Calculated properties

We ran DFT-PBE on monoclinic IrPt3Si4 [Pm] (uniaxial [001] strain of -2%) and found that its volume is 15.0 Å³ per atom.
When trigonal LaNdO3 [P3m1] is calculated with MACE-MPA-0 (machine-learned potential), the volume is 16.1 Å³ per atom.
When ZnPb4SSe4 [I4mm] is calculated with DFT (LDA), the volume is 25.1 Å³ per atom.
We ran DFT-r2SCAN on SiGe [R-3m] and found that its volume is 21.3 Å³ per atom.
We ran DFT-PBEsol on Ta3AlC2 MAX phase (uniaxial [0001] strain of +1%) and found that its volume is 13.1 Å³ per atom. Measurements on unstrained Ta3AlC2 (P63/mmc) find a volume of 13.18 Å³/atom (293 K, diffraction).
When hexagonal AlBNAs [P-6m2] is calculated with rVV10 (remark: doubtful: it relaxed to a cell whose proportions differ from the given one's by over 8%), the volume is 16.4 Å³ per atom.
We ran DFT-PBE on tetragonal RbAu4In2 [I4/mcm] and found that its volume is 24.8 Å³ per atom. As measured, RbAu4In2 (I4/mcm) has a volume of 23.06 Å³/atom (293 K, diffraction).
When rhombohedral ordered Na0.75Li0.25I [R-3m] is calculated with DFT-PBE, the volume is 32.9 Å³ per atom.
When cubic aluminum antimonide (uniaxial [001] strain of -1.5%) is calculated with DFT-PBEsol, the volume is 29.0 Å³ per atom. Experimentally, unstrained AlSb (F-43m) has a volume of 28.86 Å³/atom (diffraction).
When orthorhombic NbTi3Si2Ge2 [Pmmm] (uniaxial [001] strain of +2%) is calculated with PET-OMAD-S (machine-learned potential), the volume is 15.3 Å³ per atom.
When monoclinic ZnSiO3 (zinc metasilicate) [C2/m] is calculated with DFT-PBE, the volume is 9.8 Å³ per atom. When ZnSiO3 (C2/c) is measured, the volume is 11.05 Å³/atom (diffraction).
We ran PET-OMat-S (machine-learned potential) on orthorhombic CaLaAl8 [Cmmm] and found that its volume is 21.3 Å³ per atom.
When WMoO4 [Cm] (at 3 GPa) is calculated with PBE+D3(BJ), the volume is 11.0 Å³ per atom.
When monoclinic Sn2Si4C5Ge [Pm] (uniaxial [100] strain of +2.4%) is calculated with PET-OMAD-S (machine-learned potential), the volume is 13.4 Å³ per atom.
We ran DFT-PBEsol on Mo3Fe3Al2 [R-3m] and found that its volume is 13.0 Å³ per atom.
We ran DFT-PBEsol on Ni7AuIn4 [P2/m] and found that its volume is 13.9 Å³ per atom.
When rhombohedral TiCrC2 [R-3m] (+1.5% equibiaxial strain in (0001)) is calculated with PET-OMat-S (machine-learned potential), the volume is 9.5 Å³ per atom.
We ran Tersoff (force field) on rhombohedral ordered Ge0.3Si0.7 [R3m] and found that its volume is 20.8 Å³ per atom.
When tetragonal In2AlP2Sb [I-4m2] is calculated with DFT-PBE, the volume is 27.2 Å³ per atom.
We ran vdW-DF-cx on trigonal NbHfSTe3 [P3m1] and found that its volume is 26.1 Å³ per atom.
When tetragonal Ba2TiMoO6 [P4/mmm] (uniaxial [110] strain of -1.2%) is calculated with PET-MAD-S 1.6 (machine-learned potential), the volume is 12.9 Å³ per atom.
We ran DFT-PBEsol on cubic BaTaO3 [Pm-3m] and found that its volume is 13.5 Å³ per atom.
When trigonal ZrMoCS [P3m1] (P3m1 ordering, 50% unlike pairs) is calculated with PET-MAD-S 1.6 (machine-learned potential), the volume is 14.2 Å³ per atom.
When tetragonal Cd2YCP [P4mm] is calculated with DFT-PBEsol, the volume is 19.4 Å³ per atom.